Simulation summary

TiHfSi2 in Pmc21 | TPSS | V/N 15.8 A^3/atom
hafnium tin oxide (HfSnO₄) in I4₁/amd, no. 141 | PET-MAD-S 1.6 (machine-learned potential) | V/N 13.0 A^3/atom
ZrNi2Si2 in I4/mmm, at 10 GPa | DFT (PBEsol) | V/N 12.8 A^3/atom [measured: ZrNi2Si2 (I4/mmm) at ambient pressure: volume = 13.61 Å³/atom (diffraction)]
wulfenite (lead molybdate) in I4₁/a, no. 88 | DFT (PBEsol) | V/N 14.7 A^3/atom [measured: volume = 14.88 Å³/atom (diffraction)]
Heusler Pd₂ScSn in Fm3̄m, no. 225, +3% uniaxial strain parallel to [001] | r2SCAN meta-GGA | V/N 17.5 A^3/atom [measured: unstrained Pd2ScSn (Fm-3m): volume = 17.19 Å³/atom (diffraction)]
magnesium mercury zinc sulfide (MgHg₂Zn₃S₆) in P3m1, no. 156 | HSE06 hybrid DFT | V/N 22.3 A^3/atom
Al₄BNSb₄ in R3m, no. 160 | r2SCAN meta-GGA | V/N 23.0 A^3/atom
yttrium hafnium zirconium nitride (Y₄HfZrN₆) in C2/m, no. 12, -1.2% (001) biaxial strain | PET-MAD-S 1.6 (machine-learned potential) | V/N 13.4 A^3/atom